How well do first-principles methods describe full-Heusler Ni2TiIn?

Lattice constant a. In the lab it is 6.098 Å (X-ray diffraction) and 6.099 Å (Cu2MnAl type). Calculations give 6.064 Å with DFT-HSE06, 6.127 Å with DFT-PBE, 6.048 Å with r²SCANh, 6.218 Å with BLYP, 6.271 Å with vdW-DF2, 6.067 Å with DFT-r2SCAN, 6.032 Å with revTPSS, 5.97 Å with DFT (LDA), 6.033 Å with r²SCAN+D3, 6.049 Å with vdW-DF-cx, 6.064 Å with PBE0, 6.051 Å with r²SCAN+D4, 6.084 Å with rev-vdW-DF2 and 6.176 Å with LAK.

Formation energy. Experiment gives -114 kJ/mol, or -0.2954 eV/atom (formation enthalpy, 298 K, direct reaction calorimetry) and -114 kJ/mol, or -0.295 eV per atom (formation enthalpy, by high-temperature direct reaction calorimetry). Calculations give -0.375 eV/atom with r²SCAN+D4, -0.386 eV/atom with r²SCAN+D3, -0.384 eV/atom with DFT-PBEsol, -0.371 eV/atom with vdW-DF3-opt2, -0.369 eV/atom with optB86b-vdW, -0.369 eV/atom with DFT-r2SCAN, -0.362 eV/atom with PET-OMATPES (a learned potential that was trained on r²SCAN), at its own relaxed structure and not DFT's, -0.389 eV/atom with AM05, -0.386 eV/atom with revPBE+D3, -0.382 eV/atom with vdW-DF-cx, -0.393 eV/atom with TM, -0.449 eV/atom with HSE06+D3, -0.346 eV/atom with DFT-PBE and -0.379 eV/atom with PBE0.